La$_{2}$Ni$_{2}$Zn (space group Immm, #71)
functional: DFT (r2SCAN)
cell parameter a: 4.402 Å
b: 5.480 Å
lattice constant c: 8.430 Å
density: 7.522 g/cm^3
average nearest-neighbour interatomic distance: 2.710 Å
min. internuclear distance: 2.587 Å
observed: a = 4.381, b = 5.459, c = 8.605 Å (single crystal, single-crystal diffraction, on the paper's own axes)

CaMo$_{2}$Ge$_{2}$C (space group P4/mmm, #123)
functional: DFT (r2SCAN)
cell parameter a: 4.196 Å
lattice constant c: 5.655 Å

B2 TiRu, $\mathrm{Cu_{Ti}}$, 25% Cu
functional: DFT (r2SCAN)
cell parameter a: 3.028 Å
average of the 8 shortest interatomic distances from the doping site: 2.623 Å
relative change in mean atomic volume: -3.670 %

Mg$_{3}$Cd$_{3}$S$_{4}$Te$_{2}$ (space group Pm, #6)
functional: DFT (r2SCAN)
cell parameter a: 7.310 Å
b: 4.259 Å
lattice constant c: 10.43 Å

TiMo$_{3}$Se$_{5}$Te$_{3}$ (space group P1, #1)
functional: r²SCAN+rVV10
cell parameter a: 3.339 Å
b: 6.008 Å
lattice constant c: 14.08 Å

Cd4ZnTe5 (space group I-4), Sb substituting for Te (next to 3 Cd and 1 Zn), 1 in 15
functional: DFT (r2SCAN)
cell parameter a: 10.24 Å
lattice constant c: 6.428 Å
average of the 4 shortest interatomic distances from the doping site: 2.723 Å
relative change in mean atomic volume: -0.209 %

ordered FeS$_{0.5}$Se$_{0.5}$ (space group P4mm, #99)
functional: rVV10
remark: doubtful
cell parameter a: 3.661 Å
lattice constant c: 5.251 Å

Sn$_{3}$GeS$_{4}$Se$_{4}$, 2D sheet
functional: DFT (r2SCAN)
cell parameter a: 3.702 Å
b: 12.77 Å
thickness d from the bottommost to the topmost atom: 3.326 Å